Crystal & Space group & Case & Functional & Remark & Result & measured \\
\hline
Ga2PAs & Pmn21 & - & r2SCAN & - & cell volume per atom 21.5 Å³ per atom & - \\
Hf$_2$Zr$_3$N$_5$ & C2/m & - & PBEsol & - & formation enthalpy -1.98 eV atom⁻¹ & - \\
Ir5PdGe2Si & Amm2 & at 3 GPa & LDA & - & theoretical E$_g$ 0.00 eV & - \\
NiWO4 & P2/c & spins alternating (001) planes & SCAN & - & maximum atom-resolved spin moment 1.666 Bohr magnetons & NiWO4 (P2/c): ordered moment 2.25 μB (single crystal, for Ni, single-crystal neutron diffraction) \\
C15 ZrV$_2$ & Fd$\bar{3}$m & (001)-plane biaxial strain: -1.2% & PET-OMAD-S (machine-learned potential) & - & energy difference ΔE with respect to the unstrained lattice 0.093 meV/atom; mean in-plane stress (negative in compression) -0.068 GPa & - \\
WS$_2$ (tungsten(IV) sulfide) & - & two-dimensional structure & HSE06 & - & theoretical E$_g$ 2.48 eV & - \\
NdGeSi & Imma & - & r2SCAN & - & magnetic moment per atom 1.15 Bohr magnetons per atom & - \\
Ba3O2Se & I4/mmm & - & r2SCAN & - & theoretical smallest direct gap 2.113 eV & - \\
AlOCl (aluminum chloride oxide) & - & two-dimensional structure, using the VOCl cell parameters & AM05 & - & E$_{vac}$ − E$_{VBM}$ 7.77 eV & - \\
Ni$_3$Al$_4$ & C2/m & (100)-plane biaxial strain: -1.2% & PBEsol & - & D(E) averaged from about 0.2 eV below to about 0.2 eV above E$_F$ 0.479 states/eV per atom; energy difference ΔE with respect to the unstrained lattice 1.409 meV/atom; mean in-plane stress (negative in compression) -1.571 GPa & - \\
LaAu & Cmcm & under +6.75% shear between [100] and [001] & PBEsol & - & D(E) averaged from about 0.2 eV below to about 0.2 eV above E$_F$ 0.734 states/eV per atom; average v$_F$ 4.374 10⁵ m/s; energy difference ΔE with respect to the unstrained lattice 11.21 meV/atom; stress in shear 2.076 GPa & - \\
Si2GeO6 & C222 & +2% biaxial strain in the (100) plane & PBEsol & - & longest center-to-vertex distance in the Ge coordination polyhedron 1.742 angstrom; out-of-plane strain normal to (100) -1.953 % & - \\
KLaSn$_2$O$_6$ & P4/mmm & (110)-plane biaxial strain: +2% & revPBE & - & theoretical E$_g$ 0.94 eV & - \\
delta′-NbN & P63/mmc & - & optB88-vdW & - & cell volume per atom 10.8 Å³ per atom & volume 10.55 Å³/atom (diffraction) \\
GeSb$_2$SeTe$_3$ & - & two-dimensional structure, in-plane uniaxial ε = +3.6%, ⊥ shortest lattice translation, other dimensions kept constant & PBE0@PBE & - & theoretical smallest direct gap 1.621 eV & - \\
AlB$_5$N$_6$ & Cm & (100)-plane biaxial strain: -2.4% & LDA & - & longest center-to-vertex distance in the N coordination polyhedron 1.802 angstrom; out-of-plane strain normal to (100) 0.981 % & - \\
Eu$_3$GaO & Pm$\bar{3}$m & uniaxial strain ε = +3% along [111] & SevenNet-0 (machine-learned potential) & - & cell volume per atom 24.7 Å³ per atom & - \\
beta-Cu2HgI4 & I-42m & -1.2% uniaxial strain along [110] & PBE & - & directionally averaged hole effective mass (harmonic mean) 0.437 m_0; energy difference ΔE with respect to the unstrained lattice 0.488 meV/atom; uniaxial stress (tension positive) -0.341 GPa & - \\
Cu2CN2 & I4/mmm & -2.25% biaxial strain in the (100) plane, other dimensions held & r2SCAN & - & lowest zone-center optical phonon frequency (negative if imaginary) 57.65 cm-1 & - \\
Sn$_3$SiO$_8$ & P2/m & pressure: 5 GPa & r2SCAN & - & directionally averaged hole effective mass (harmonic mean) 1.578 m_0 & - \\
Ba$_4$ZrO$_6$ & R$\bar{3}$c & - & RPBE & - & theoretical E$_g$ 3.33 eV & - \\
α-cristobalite SiO2 & P41212 & +2% uniaxial strain along [110] & PBEsol & - & effective mass of electrons 0.55 m_0 & SiO2 (amorphous): electron mass 0.5 m_e (film, tunnelling effective mass, thermally grown thin oxide, Fowler-Nordheim tunnelling) \\
KLiTa$_2$O$_6$ & R3 & pressure: 1.5 GPa & PBE & doubtful & theoretical E$_g$ 2.80 eV & - \\
Ba$_2$HgFeS$_4$ & P4/mmm & (110)-plane biaxial strain: +0.5% & PBEsol & - & D(E$_F$) 0.313 states/eV per atom; spin polarization P close to the Fermi level -75.94 %; maximum atom-resolved spin moment 2.732 Bohr magnetons; energy difference ΔE with respect to the unstrained lattice 0.300 meV/atom; mean in-plane stress (negative in compression) 0.365 GPa & - \\
marcasite ruthenium diphosphide & - & - & PBE & - & mass per unit volume 6.133 g/cm³; mean nearest-neighbour distance 2.286 angstrom; lattice parameter along the a axis 5.140 angstrom; b-axis length 5.922 angstrom; lattice constant c 2.900 angstrom; P-site bond length averaged over the 6 nearest neighbours 2.530 angstrom & density 6.26 g/cm³ (loellingite, 298 K), a = 5.117, b = 5.891, c = 2.871 Å (diffraction, on the paper's own axes) \\
SnMoSe4 & - & sheet, on the lattice of SnMoS4 & PBEsol & - & D(E) averaged from about 0.2 eV below to about 0.2 eV above E$_F$ 0.380 states/eV per atom & - \\
Cu$_2$InAlO$_4$ & Imm2 & (100)-plane biaxial strain: -1% & PBE & - & longest center-to-vertex distance in the Al coordination polyhedron 2.008 angstrom; out-of-plane strain normal to (100) 0.868 % & - \\
Ge$_3$Si$_3$N$_8$ & Imm2 & (001)-plane biaxial strain: +3% & LDA & - & static dielectric constant ε$_0$ 15.2 & - \\
ZnCdTe$_2$ & P$\bar{4}$m2 & (001)-plane biaxial strain: +1.2% & bond-order (force field) & - & cell volume per atom 30.9 Å³ per atom & - \\
Zn6Bi3As & R-3m & - & PET-MAD-S 1.6 (machine-learned potential) & - & formation enthalpy 0.16 eV atom⁻¹ & - \\
InAlN$_2$ & Cm & 58% unlike-species pairs, Cm ordering & PET-OMat-S (machine-learned potential) & - & energy relative to the P3m1 ordering -40.77 meV/atom & - \\
Hf2NbVN4 & C2/m & -1.6% uniaxial strain along [010] & PBEsol & - & D(E) averaged from about 0.2 eV below to about 0.2 eV above E$_F$ 0.404 states/eV per atom; spin polarization P close to the Fermi level -2.58 %; maximum atom-resolved spin moment 0.381 Bohr magnetons; energy difference ΔE with respect to the unstrained lattice 3.218 meV/atom; uniaxial stress (tension positive) -6.128 GPa & - \\